DFT results

Ni3Tl2S2 (space group R-3m) was studied in r2SCAN+rVV10, from the Fermi surface, where its average plasma frequency equals 2.86 eV.
Ni3TeO6 (space group R3) was studied in r2SCAN+U, where its maximum local magnetic moment equals 1.70 μB, its saturation magnetic polarisation J_s equals 0.00 T and its E(lowest non-FM order) − E(FM) equals -11 meV per magnetic atom. Experimentally, it has an ordered moment of 2.03 μB (for Ni, neutron powder diffraction).